Compound; Space group; System; Functional; Remark; Result; observed
TiAg; Pm-3m; -; EAM (force field); -; cell volume per atom 17.9 Å^3/atom; TiAg (P4/mmm): volume 17.17 Å³/atom (diffraction)
hexagonal Ge2Sb2Te5; P-3m1; -1.6% biaxial strain in the (0001) plane; rVV10; without LO-TO splitting; highest phonon wavenumber at q = 0 (without LO–TO splitting) 163 cm-1; unstrained Ge2Sb2Te5 (alloy, P-3m1): highest zone-centre phonon 173.4 cm⁻¹ (Raman scattering at 633 nm)
In3AlGa2P6; P31m; -2% biaxial strain in the (0001) plane; GFN1-xTB (tight binding); -; "strain energy per atom 8.863 meV per atom; average in-plane stress (σxx + σyy)/2 (tensile > 0) -3.027 GPa"; -
W4Mo3; Fmm2; +2% uniaxial strain along [010], other dimensions held; DFT-PBEsol; -; "mean density of states in a window of roughly ±0.2 eV centred on EF 0.519 states/eV per atom; strain energy per atom 9.088 meV per atom; axial stress under uniaxial loading (tensile positive) 9.553 GPa"; -
CsCaI2Br; Pmmm; +1% biaxial strain in the (001) plane; RPBE; -; "strain energy per atom 0.777 meV per atom; average in-plane stress (σxx + σyy)/2 (tensile > 0) 0.269 GPa"; -
Fe3SSe2; P-6m2; -1.6% uniaxial strain along [1-100]; DFT-PBE; -; "unit-cell parameter a 3.670 Å; unit-cell parameter c 15.38 Å; crystallographic density Dx 6.564 g cm⁻³; average nearest-neighbour interatomic distance 2.409 Å; shortest bond length from S to its first coordination sphere 2.368 Å; maximum distance from S to its first-shell neighbors 2.484 Å"; -
beta-quartz silicon(IV) oxide; -; at 4 GPa; non-SCC DFTB (tight binding); -; enthalpy relative to the P41212 phase 22.83 meV per atom; -
Ag5CuIn2; Pmm2; +3% uniaxial strain along [010]; DFT-PBE; -; "mean density of states in a window of roughly ±0.2 eV centred on EF 0.337 states/eV per atom; strain energy per atom 2.711 meV per atom; axial stress under uniaxial loading (tensile positive) 1.124 GPa"; -
lutetium orthotantalate; Pc; -; DFT (LDA); doubtful; ΔHf -3.55 eV atom⁻¹; -
ZrTiN2O; Cm; -1.6% uniaxial strain along [100]; DFT-PBEsol; -; "maximum distance from Zr to its first-shell neighbors 2.410 Å; average transverse strain 0.641 %"; -
ordered Mg0.25Zn0.75O; P3m1; -; DFT-PBE; -; direction-averaged hole mass mh (harmonic mean) 0.795 m_e; -
PbSi5Ge6; C2; -; DFT-PBEsol; without LO-TO splitting; highest phonon wavenumber at q = 0 (without LO–TO splitting) 401 cm-1; -
ordered TaAs0.5P0.5; Imm2; -3% biaxial strain in the (001) plane; vdW-DF-C09; -; computed energy band gap 0.00 eV; -
Sb2Se2Te; -; two-dimensional crystal, +2.25% uniaxial strain in its plane, at right angles to a shortest lattice vector, other dimensions held; DFT-r2SCAN; -; electron affinity 4.84 eV; -
Ba2ZrTiO6; P4/mmm; -1.2% biaxial strain in the (001) plane; DFT-HSE06; -; computed smallest direct gap 3.857 eV; -
ordered Si0.5Ge0.5; P63/mmc; -; SCAN; -; cell volume per atom 17.7 Å^3/atom; -
ordered Hf0.25Ti0.75O2; C2/m; -1.5% uniaxial strain along [010]; PET-MAD-S 1.6 (machine-learned potential); -; cell volume per atom 10.9 Å^3/atom; -
ordered CoGe0.25Si0.75; P21; -; DFT-PBE; -; cell volume per atom 11.3 Å^3/atom; -
PtNiGeSi; P21/m; -; PET-OMat-S (machine-learned potential); without LO-TO splitting; highest phonon wavenumber at q = 0 (without LO–TO splitting) 347 cm-1; -
PdCo3; R-3m; -; DFT-PBE; -; cell volume per atom 12.2 Å^3/atom; -
AgCu2Al; F-43m; -; SevenNet-0 (machine-learned potential); without LO-TO splitting; highest phonon wavenumber at q = 0 (without LO–TO splitting) 240 cm-1; -
RhCo2; P-3m1; -; DFT-PBEsol; -; cell volume per atom 11.6 Å^3/atom; -
SnGeTe2; -; sheet, +2% biaxial strain in its plane; revPBE; -; computed smallest direct gap 0.934 eV; -
PbBaZr2O6; P4/mmm; +2% uniaxial strain along [100]; DFT-PBEsol; -; "strain energy per atom 4.525 meV per atom; axial stress under uniaxial loading (tensile positive) 5.104 GPa"; -